Simulation summary

trigonal Li2BaMnV2O8 in P-3, trigonal, Va_Li^×, supercell of 42 atoms / B3LYP / calculated largest gap near EF 2.345 eV / calculated gap between the highest occupied and lowest unoccupied levels 0.598 eV / total spin moment ms of the cell 14 μ_B / maximum local spin moment 4.030 μ_B
tetragonal CdZn2O3 in I-4m2, tetragonal, Ga_Zn, 1 out of 10 / LDA+U / calculated largest gap near EF 0.207 eV / calculated gap between the highest occupied and lowest unoccupied levels 0.000 eV
Rb2Mg3GeP4 in C222, neutral He interstitial, 30-atom cell / DD-RSH-CAM / calculated largest gap near EF 2.000 eV / calculated gap between the highest occupied and lowest unoccupied levels 2.000 eV
tetragonal Ga2S2Te in I41md, tetragonal, Ca_Ga, dopant: Ca, 4.17% / HSE / calculated largest gap near EF 1.667 eV / calculated gap between the highest occupied and lowest unoccupied levels 1.201 eV / total spin moment ms of the cell 1 μ_B / maximum local spin moment 0.387 μ_B
beta-KSiH3 in Pnma, Ge substituting for Si, 1 in 8 / HSE / calculated largest gap near EF 3.350 eV / calculated gap between the highest occupied and lowest unoccupied levels 3.350 eV
M-type YTaO4 / DD-r²SCANH / calculated largest gap near EF 6.321 eV / calculated gap between the highest occupied and lowest unoccupied levels 6.321 eV [measured: band gap = 5.0 eV (transmittance)]
trigonal CdZnTe2 in P3m1, trigonal, Zn_Cd^×, supercell of 36 atoms / HSE / calculated largest gap near EF 1.634 eV / calculated gap between the highest occupied and lowest unoccupied levels 1.634 eV
orthorhombic BaSn2O3 in Pnna, orthorhombic, Sn_i^×, supercell of 24 atoms / M06-SX / calculated largest gap near EF 1.190 eV / calculated gap between the highest occupied and lowest unoccupied levels 1.190 eV
BaTi2Nb2O6 in P4/mmm, neutral O vacancy (3-fold site), 33-atom cell / HSE / calculated largest gap near EF 0.273 eV / calculated gap between the highest occupied and lowest unoccupied levels 0.273 eV
CdZnO2 in I-42d, neutral O interstitial, 32-atom cell / r²SCAN / calculated largest gap near EF 0.468 eV / calculated gap between the highest occupied and lowest unoccupied levels 0.468 eV
triclinic ZnIn3AsSe4 in P1, triclinic, Se_i^×, supercell of 36 atoms / RS-DDH+SOC / calculated largest gap near EF 1.415 eV / calculated gap between the highest occupied and lowest unoccupied levels 1.415 eV
trigonal CaInVF6 in P312, trigonal / r²SCANh (remark: doubtful) / calculated largest gap near EF 2.454 eV